crystal	space group	system	theory	calculated band gap [eV]	experiment
stannite Cu₂GeS₄Zn	I-42m	-	DD-r²SCANH with spin-orbit coupling	1.58	band gap 2.25 eV (stannite, 300 K, direct)
RuTeSe	P213	-	HSE	1.15	-
GaMg₂N₄Sb	Pc	-	HSE	2.94	-
GaLaO₅Sr₂	Fmmm	-	HSE	5.04	-
GeTeZr	P4/nmm	-	r²SCAN	0.00	band gap 0 eV (tetragonal ZrSiS-type (PbFCl-type), metallic, no gap)
Bi₁₅O₆₄PtV₁₆	I-4m2	-	HSE	2.08	-
Bi₂KNaO₁₂Ti₄	R3	-	HSE	4.19	-
Mg3ZnSe4	P-43m	-	G0W0 with spin-orbit coupling	3.93	-
HP-Bi2O3	P31c	-	HSE	2.58	Bi2O3 (α, P21/c): band gap 2.84 eV (powder)
Ag₄SnTe₅	I-4	-	r²SCAN+rVV10	0.00	-
CdCs₃Te₃	C2/m	-	DD-RSH-CAM with spin-orbit coupling	2.31	-
orthorhombic BaGeO₃	-	-	HSE	5.44	-
FeRh6B3	Cm	-	r²SCAN	0.00	-
Al₃₁AuBi₁₆Sb₁₆	C2	-	HSE	0.00	-
CsHg(NO3)Br2	P63/mmc	-	r²SCAN+rVV10	3.22	-
NZP-type As₃KO₁₂Zr₂	-	-	DD-RSH-CAM with spin-orbit coupling	8.89	-
Al₂O₆Sr₃	I4/mmm	-	G0W0 with spin-orbit coupling	4.58	Al2O6Sr3 (Pa-3): band gap 6.3 eV
Mg₇O₃₂PbSc₁₆	P-43m	-	r²SCAN0	5.14	-
Sr3Co2O6	R-3c	-	HSE	2.69	-
Sb₃Se₆Y	P2₁/m	-	HSE	1.23	-
LuO₆SbSr₂	P2₁/c	no spin	r²SCAN	4.37	-
orthorhombic CuGeO3	Pmma	-	r²SCAN+rVV10	1.65	optical gap 3.5 eV (roughly, at an unstated temperature, from the absorption edge)
Ag2BeSiSe4	I-4	-	HSE	2.48	-
InMgPSe	R3m	-	r²SCAN+rVV10	1.60	-